DFT results

Q: What does LDA give for Pb4 Se5 Sn1 (I4/mmm, no. 139)?
A: The calculated gap between filled and empty levels is 0.144 eV.

Task: estimate the PET-OMAD-S (machine-learned potential) result for Cd3 Hg3 S3 Se2 Te1 (P31m, no. 157).
Answer: shear modulus (Hill average) 13.73 GPa, Young's modulus (Hill average) 37.86 GPa, highest zone-centre vibration of the computed cell 258.8 cm⁻¹, energy of mixing from CdHgSTe and CdHgSSe in the P3m1 structure -0.275 meV/atom, Poisson's ratio (Hill average) 0.379 and longitudinal speed of sound in a polycrystal 3.263 km/s

Task: estimate the optB88-vdW result for a neutral aluminum-on-arsenic antisite in Al1 As1 C2 Ti4 (P-6m2, no. 187) (32 atoms per supercell).
Answer: density of states within about 0.4 eV of the Fermi level 0.463 states/eV per atom

Task: estimate the PBE result for the (110) surface of PtCuO2 (Pmna) (4.9 Å film).
Answer: work function 5.08 eV

Q: What does rVV10 give for mercury at the gallium position (site 5 of 5) in Al1 Ga5 In2 Se8 (P3m1, no. 156) (1-in-20 replacement) (remark: doubtful: the moment doesn't fit the electron count, so bands are partly filled on this k-mesh)?
A: The net spin moment of the cell is 0.552 μB and the largest spin moment on one atom is 0.032 μB.

Q: What does PBEsol give for a neutral antimony-site vacancy in MgSb2O6 (magnesium antimonate) (P42/mnm, no. 136) (vs. pure elements, 36 atoms/cell)?
A: The formation energy is 13.37 eV.

Q: What does PBEsol+SOC give for lanthanum at the sodium position in Cu2 Na1 (Fd-3m, no. 227) (1-in-8 replacement) (remark: doubtful: it includes the strain energy of another functional's geometry)?
A: The substitution energy is -0.91 eV.

In experiments on CuS (P63/mmc), the volume is 17.01 Å³/atom (diffraction).
Task: estimate the BLYP result for hexagonal copper(II) sulfide.
Answer: volume 18.7 Å³/atom

Q: What does PBEsol give for the (100) surface plane of Ge2 Si4 W3 (C2/m, no. 12) (11.9 Å thick)?
A: The surface energy is 2.70 J/m2.

Task: estimate the PBEsol result for C6 Nb1 Ti2 W3 (C2/m, no. 12).
Answer: density of states within about 0.4 eV of the Fermi level 0.357 states/eV per atom

Task: estimate the WC result for the (110) surface plane of Bi1 Hf1 Pt1 (I4mm, no. 107) (12.1 Å thick) (remark: doubtful).
Answer: density of states within about 0.2 eV of the Fermi level 0.555 states/eV per atom

Experimentally, Ge (Fd-3m) has a surface energy of 1.06 J/m² ({111} implied).
Task: estimate the SCAN result for the (10-10) surface plane of Ge (germanium) (P63/mmc, no. 194) (10.3 Å thick) (remark: doubtful: it includes the strain energy of another functional's geometry).
Answer: surface energy 0.26 J/m2

Q: What does PBEsol give for the (100) surface plane of Mo1 N2 Ti3 (Imm2, no. 44) (4.1 Å thick)?
A: The surface energy is 2.02 J/m2.

Q: What does PBE give for Nb1 Ta2 Te6 (Cm, no. 8)?
A: The volume is 27.4 Å³/atom.

Q: What does PBEsol give for the (110) surface of B2 ScAg (Pm-3m) (9.6 Å film)?
A: The mean distance to the nearest neighbour is 2.828 Å, the distance between the film's outermost nuclei is 7.236 Å and the shortest distance between two atoms is 2.806 Å.

Experimentally, MgO (Fm-3m) has an electron affinity of 1 eV.
Task: estimate the r²SCAN+rVV10 result for the (001) surface plane of MgO (magnesium oxide) (12.6 Å thick).
Answer: electron affinity 1.23 eV

Task: estimate the r2SCAN result for a neutral O interstitial in HfTi3N4 (Pm-3m) (32-atom cell).
Answer: largest shift of a host atom 0.534 Å

Q: What does PBEsol give for the (11-20) surface plane of AlB2-type vanadium diboride (4.5 Å thick)?
A: The density of states within about 0.2 eV of the Fermi level is 0.517 states/eV per atom.

Task: estimate the WC result for B3 magnesium selenide.
Answer: mean electron effective mass 0.18 m_e

Task: estimate the PBEsol result for the (11-20) surface plane of Pb1 S1 Se1 Sn1 (P3m1, no. 156) (6.2 Å thick).
Answer: electron affinity 4.13 eV

Q: What does PBE give for carbon at the nitrogen position in AlN (aluminum nitride) (1-in-18 replacement)?
A: The net spin moment of the cell is 0.998 μB and the largest spin moment on one atom is 0.277 μB.

Task: estimate the r²SCAN+D3(BJ) result for a 2D sheet of SbBr3 (antimony tribromide) (R-3, no. 148) (4 layers thick).
Answer: electron affinity 3.93 eV

Task: estimate the LDA result for Cd1 Hg1 S3 Zn1 (Imm2, no. 44).
Answer: volume 22.4 Å³/atom

Task: estimate the rev-vdW-DF2 result for a 2D sheet of FeCl2 (ferrous chloride) (R-3m, no. 166) (4 layers thick).
Answer: work function 5.69 eV